Computed values

At the v2-sregTM level, Mo2ZrS3Te3 (space group P3m1) shows a density of states within about 0.2 eV of the Fermi level of 0.458 states/eV per atom.

At the PET-MAD-S 1.6+D3(BJ) (machine-learned potential) level, orthorhombic sulfur (space group C2221, No. 20) shows a lowest optical phonon at the zone centre (negative if imaginary) of 54.41 cm⁻¹.

At the MN12-SX level, orthorhombic HfV2O4 (space group Imma, No. 74) shows a magnetic moment of 0.0 μB/atom.

According to r2SCAN+rVV10, orthorhombic titanium aluminide (space group Pnma, No. 62) (remark: doubtful: it includes the strain energy of another functional's geometry) has a formation energy of -0.4 eV/atom. Measurements on TiAl (P4/mmm) find a formation enthalpy of -72.81 kJ/mol.

At the PBEsol level, Sr2PtCuAs2 (space group P-6m2) (remark: without LO-TO splitting) shows a highest zone-center phonon of 231 cm-1.

At the HSE06 level, rhombohedral barium titanate (space group R3m, No. 160) (at a pressure of 10 GPa) shows a theoretical band gap of 3.4 eV. In the lab, BaTiO3 (P4mm) at ambient pressure shows a band gap of 3.25 eV.

At the WC level, trigonal Pd2AgSn2 (space group P-3m1, No. 164) shows a volume of 20 Å³/atom.

According to HSE06, alpha-cristobalite silica (space group P41212, No. 92) (under biaxial strain of +1% in the (001) plane) has a volume of 16 Å³/atom. Experiment gives unstrained SiO2 (P41212) a volume of 14.27 Å³/atom (diffraction).

At the LDA level, orthorhombic HgZnS2 (space group Pna21, No. 33) shows an electron effective mass of 0.06 m_e.

According to HSE06, Sr4Ir4AlGaSi2 (space group I4mm) has a bulk modulus of 44 GPa.

According to PET-MAD-S 1.6 (machine-learned potential), orthorhombic SrPb4Se5 (space group Immm, No. 71) has a volume of 30 Å³/atom.

According to r2SCAN, tetragonal VCrNi8 (space group P4/m, No. 83) (under biaxial strain of -1.2% in the (001) plane) has a volume of 11 Å³/atom.

At the r2SCAN level, CaHfGeO5 (space group C2/c) (+1% biaxial strain in the (001) plane) (remark: without LO-TO splitting) shows a highest zone-center phonon of 864 cm-1.

According to r2SCAN-L, tetragonal YLuV2Se8 (space group I-4, No. 82) (remark: doubtful: the gap is so narrow that the bands may be inverted) has an electron effective mass of 1.32 m_e.

According to HSE06, orthorhombic Zn2Sn2SSe2Te (space group Pmm2, No. 25) has a density of states within about 0.2 eV of the Fermi level of 0.196 states/eV per atom.

According to r2SCAN, trigonal dititanium carbide (space group P-3m1, No. 164) has a lattice constant a of 3.059 Å, a lattice constant c of 4.917 Å, a density of 4.490 g/cm³, a mean distance to the nearest neighbour of 2.112 Å and a mean distance from Ti to its 3 nearest neighbours of 2.112 Å.